Calculated properties

| Compound | Symmetry | Case | observed | Theory | Cell volume per atom [A^3/atom] |
|---|---|---|---|---|---|
| alpha-quartz silica | P3$_2$21 | ε_[1$\bar{1}$00] = +3%, uniaxial | unstrained SiO2 (P3221): volume = 12.58 Å³/atom (298 K, diffraction) | WC | 12.2 |
| cubic strontium hafnate | - | external pressure of 9 GPa | - | rSCAN | 13.2 |